Formula & Space group & Case & Functional & Remark & Result & lab value \\
\hline
Ga$_3$AsSb$_2$ & Cmc2$_1$ & (110) surface plane, d$_{slab}$ = 8.3 Å & MACE-MPA-0 (machine-learned potential) & - & surface energy per unit area 0.4 J m⁻² & - \\
MgTiNi2Bi2 & R3m & (11-20) surface, 4.3 Å film & PW91 & - & theoretical minimum direct energy gap 0.363 eV & - \\
ordered Zr$_{0.5}$Ti$_{0.5}$N & P4/mmm & (110) surface plane, d$_{slab}$ = 8.9 Å & r²SCAN & - & electron work function 2.2 eV & - \\
RuIr & P4/mmm & (110) surface plane, d$_{slab}$ = 3.8 Å & GGA-PBEsol & - & electronic DOS in a window of about ±0.2 eV centered on the Fermi energy 1.764 states/eV per atom & - \\
NiSi & Pmmn & (010) surface, 14.7 Å film & MACE-MPA-0 (machine-learned potential) & doubtful & surface energy per unit area 1.7 J m⁻² & - \\
W$_2$MoSi$_6$ & C2/m & - & MACE-MPA-0 (machine-learned potential) & - & cell volume per atom 14 Å^3/atom & - \\
3R-MoS2 & R3m & sheet, 1 layer & DFT-LDA & - & ionisation energy 6.2 eV & MoS2 (2H monolayer, P63/mmc): ionisation energy = 6.02 eV (monolayer, UPS) \\
Zr$_4$C$_3$N & R-3m & S substitutional on N (SN), on 1 of 4 sublattice sites & GGA-PBE & - & electronic DOS in a window of about ±0.4 eV centered on the Fermi energy 0.192 states/eV per atom & - \\
Sr$_2$TiSnO$_6$ & Fm-3m & - & GGA-PBE & - & ε$_s$ 55 & - \\
3R-MoSSe & - & - & rev-vdW-DF2 & - & theoretical minimum direct energy gap 1.674 eV & - \\
ordered Mg$_{0.5}$Zn$_{0.5}$Te & P3m1 & (11-20) surface plane, d$_{slab}$ = 8.9 Å & GGA-PBE & - & theoretical band-gap energy 2.2 eV & - \\
B20 MnSi & - & (001) surface plane, d$_{slab}$ = 4.5 Å & GGA-PBE & - & electron work function 4.4 eV & - \\
ordered Cd$_{0.5}$Zn$_{0.5}$S & P3m1 & (11-20) surface plane, d$_{slab}$ = 7.9 Å & GGA-PBEsol & - & mean nearest-neighbour (NN) spacing 2.347 Å; slab thickness between the outermost nuclei 6.642 Å; shortest interatomic distance d$_{min}$ 2.234 Å & - \\
ordered Hf$_{0.5}$Ti$_{0.5}$Cl$_4$ & P2 & - & optB88-vdW & doubtful & electron band mass 4.57 m0 & - \\
Li$_2$AgPd & Fm-3m & (110) surface plane, d$_{slab}$ = 8.4 Å & GGA-PBE & - & electron work function 3.3 eV & - \\
CaSeO4 & I41/a & neutral Ca vacancy, 24-atom cell & DFT-LDA & - & cell spin magnetic moment 2 Bohr magnetons; largest on-site spin moment 0.281 Bohr magnetons & - \\